DFT results

1. Si4C3Ge (Amm2), +1.6% uniaxial strain along [010]: r²SCAN V/N 13 A^3/atom
2. rhombohedral GeSb2Se2Te2 (R3m): rev-vdW-DF2 V/N 29 A^3/atom
3. tetragonal ordered Nb0.5Ta0.5C (P4/mmm): optB86b-vdW V/N 11 A^3/atom
4. trigonal ordered Sn0.25Si0.75 (P3m1), under uniaxial strain of +0.8% in the [11-20] direction: GFN1-xTB (tight binding) V/N 24 A^3/atom
5. L11 PtCu (R-3m), +1% biaxial strain in the (0001) plane: EAM (force field) V/N 13 A^3/atom
6. tetragonal Cu2NF (P-4m2): PBE V/N 12 A^3/atom
7. trigonal ZrPtSe4 (P-3m1): PBE+D3(BJ) V/N 22 A^3/atom
8. tetragonal HfO2 (P42/nmc): CHGNet 0.3.0 (machine-learned potential) V/N 11 A^3/atom; vs experiment: HfO2 (P21/c): volume 11.53 Å³/atom (diffraction)
9. rhombohedral ordered ZnS0.5Se0.5 (R3m): PBEsol V/N 21 A^3/atom
10. Y2O3 (P21/m): SevenNet-l3i5+D3(BJ) (machine-learned potential) V/N 14 A^3/atom; vs experiment: Y2O3 (Ia-3): volume 14.90 Å³/atom (295 K, diffraction)
11. trigonal WSiC2 (P3m1): LAK V/N 12 A^3/atom
12. Sn9Si3O16 (C222), -1.5% biaxial strain in the (001) plane: PET-MAD-S 1.6 (machine-learned potential) V/N 14 A^3/atom
13. rhombohedral C4Si (R-3m): r²SCAN V/N 8 A^3/atom
14. orthorhombic ZrTaSiSn (Pmmm), at 12 GPa: PBE V/N 18 A^3/atom
15. LaBiGa2O6 (R32): MACE-MPA-0 (machine-learned potential) V/N 12 A^3/atom
16. rhombohedral PbCdSeTe (R3m), under uniaxial strain of +3% in the [11-20] direction: LDA V/N 27 A^3/atom
17. monoclinic Pt3Cd3Sn2 (Pm), (001) plane strained biaxially by -3%: MACE-MPA-0 (machine-learned potential) V/N 20 A^3/atom
18. rhombohedral Ni3Pb2S2 (R-3m): PBEsol V/N 17 A^3/atom; vs experiment: volume 17.51 Å³/atom (diffraction)
19. WZ InP: r2SCAN+D3(BJ) V/N 25 A^3/atom; vs experiment: InP (F-43m): volume 25.27 Å³/atom (diffraction)
20. monoclinic LiZr2S4 (C2/m), (100) plane strained biaxially by -3.6%: PBEsol V/N 19 A^3/atom
21. monoclinic YScSi2O7 (C2), C2 chemical order, 100% hetero-pairs: PBEsol V/N 12 A^3/atom
22. monoclinic ordered Ga0.625Al0.375N (Cm), under uniaxial strain of +1.5% in the [001] direction: SevenNet-l3i5 (machine-learned potential) V/N 11 A^3/atom
23. CoCuSi4 (R-3m), +1.5% biaxial strain in the (0001) plane: PET-MAD-S 1.6 (machine-learned potential) V/N 14 A^3/atom
24. rhombohedral Hf2Zr2C3N (R-3m): PBE V/N 13 A^3/atom